DFT results

Formula & Space group & Method & V/N [Å3/atom] & experiment \\
\hline
h-holmium manganite & - & PBEsol, at 300 K with vibrations, on the crystal relaxed again in that & 12.1 & volume = 12.43 Å³/atom (diffraction) \\
Pb$_4$FeSb$_6$S$_{14}$ & P2$_1$/c, No. 14 & r²SCAN+D4 & 24.4 & volume = 24.27 Å³/atom (296 K, diffraction) \\
half-Heusler zirconium nickel tin & - & DFT (PBE) & 19.4 & volume = 18.91 Å³/atom (diffraction) \\
InF$_3$ (indium(III) fluoride) & R$\bar{3}$c, No. 167 & r²SCANh & 14.9 & volume = 15.19 Å³/atom (diffraction) \\
MoSi2-type Hf2Cu & I4/mmm & revPBE+D3 & 18.1 & volume = 18.64 Å³/atom (diffraction) \\
Ba3Gd2P4S16 & Pbcn & DFT (r2SCAN) & 25.6 & volume = 24.87 Å³/atom (293 K, diffraction) \\
zircon-type yttrium chromate(V) & - & MS2 & 13.2 & volume = 13.17 Å³/atom (diffraction) \\
CuInTe2 & I-42d & r²SCANh & 30.2 & volume = 29.33 Å³/atom (diffraction) \\
trirutile zinc antimonate & - & BLYP & 12.2 & volume = 11.19 Å³/atom (diffraction) \\
monoclinic TlAsSe2 & P2_1/c & DFT-LDA & 25.0 & volume = 27.29 Å³/atom (293 K, diffraction) \\
rock-salt lutetium mononitride & - & r²SCAN+rVV10 & 13.2 & volume = 13.53 Å³/atom (diffraction) \\
tetragonal WSi2 & I4/mmm & MS2 & 13.3 & volume = 13.48 Å³/atom (diffraction) \\
Sn$_4$As$_3$ & R$\bar{3}$m, No. 166 & MS2 & 25.2 & volume = 24.76 Å³/atom (diffraction) \\
Ni$_2$B (dinickel boride) & I4/mcm, No. 140 & DFT (PBE) & 8.8 & volume = 8.82 Å³/atom (diffraction) \\
andradite garnet Ca$_3$Fe$_2$Si$_3$O$_{12}$ & - & r²SCAN+D3 & 10.9 & volume = 10.96 Å³/atom (diffraction) \\
chalcopyrite copper aluminum telluride & - & DFT-LDA & 26.1 & - \\
otavite (CdCO3) & R-3c & HSEsol & 11.2 & volume = 11.39 Å³/atom (diffraction) \\
orthorhombic ruthenium sesquisilicide & - & DFT (PBE) & 13.9 & volume = 13.45 Å³/atom (diffraction) \\
Bi$_2$Mo$_2$O$_9$ & P2$_1$/c, No. 14 & LAK & 15.4 & volume = 14.81 Å³/atom (diffraction) \\
CsInTe$_2$ & C2/c, No. 15 & PBE0 & 44.5 & volume = 42.56 Å³/atom (293 K, diffraction) \\
ScOs2 & P63/mmc & r²SCANh & 16.4 & - \\
cotunnite (lead dichloride) & - & optB86b-vdW & 26.0 & volume = 25.91 Å³/atom (diffraction) \\
LaIr$_3$ & R$\bar{3}$m, No. 166 & AM05 & 18.0 & - \\
TaPt3 & P21/m & HSE06+D3 & 14.9 & volume = 15.35 Å³/atom (diffraction) \\
tetragonal lanthanum dicarbide & - & HSE06+D3 & 16.4 & volume = 16.95 Å³/atom (diffraction) \\
m-hafnium dioxide & - & DFT-LDA & 11.1 & volume = 11.53 Å³/atom (diffraction) \\
HfRh3 & Pm-3m & vdW-DF2 & 16.6 & volume = 14.96 Å³/atom (diffraction) \\
cubic perovskite barium tin oxide & - & r²SCAN+D4 & 14.0 & volume = 13.87 Å³/atom (diffraction) \\
β-thorium disilicide & - & PET-OMat (a learned potential that was trained on PBE), at its own relaxed structure and not DFT's & 20.5 & volume = 19.35 Å³/atom (diffraction) \\
Na$_2$Ti$_3$O$_7$ (sodium trititanate) & P2$_1$/m, No. 11 & PET-MAD (a learned potential that was trained on r²SCAN), at its own relaxed structure and not DFT's & 12.1 & volume = 12.16 Å³/atom (diffraction) \\
EuO (europium(II) oxide) & Fm$\bar{3}$m, No. 225 & revPBE & 16.7 & volume = 17.01 Å³/atom (diffraction) \\
cristobalite-like boron phosphate & - & DFT (PBE) & 11.0 & volume = 10.38 Å³/atom (diffraction) \\